Calculations on Zn3Hg3Mg2Te8 in P3m1 with HSE yield a calculated band gap of 0.9 eV.
With HSE, we obtain for BiAlO3 in C2/m (biaxially strained by +2% in the (001) plane, cell otherwise fixed) a calculated band gap of 3.9 eV.
With mBEEF, we obtain for MoHfS3Te in P3m1 (at p = 4 GPa) a calculated band gap of 0.0 eV.
Calculations on Sc2ZnO in R3m (lattice fixed to that of MgSc2O) with LDA yield a calculated band gap of 0.0 eV.
With TASK, we obtain for MoSrBa2O6 in Fm-3m a calculated band gap of 3.0 eV.
When Al2GaN3 (alloy, P63mc) is measured, the band gap is 4.87 eV (film, optical transmittance and reflectance). Calculations on Al2GaN3 in P-3m1 (at p = 12 GPa) with LDA yield a calculated band gap of 3.0 eV.
With HSE, we obtain for Al3NP2 in Imm2 a calculated band gap of 1.0 eV.
Calculations on TiCs2Br5I in I4mm ((110) in-plane biaxial strain of +1%) with r2SCANh+SOC yield a calculated band gap of 1.9 eV.
Calculations on AlGa2Sb3 in P63mc with B3PW91 yield a calculated band gap of 1.3 eV.
With GW (G0W0@r2SCAN), we obtain for ScYGe2O7 in C2 a calculated band gap of 6.6 eV.
Calculations on Mg3BN3 (magnesium boron nitride) in P4/mmm (+2% [001] uniaxial strain, lateral dimensions fixed) with r2SCANh yield a calculated band gap of 1.4 eV.
With DD-RSH-CAM, we obtain for K4SeS5 in Cm a calculated band gap of 3.1 eV.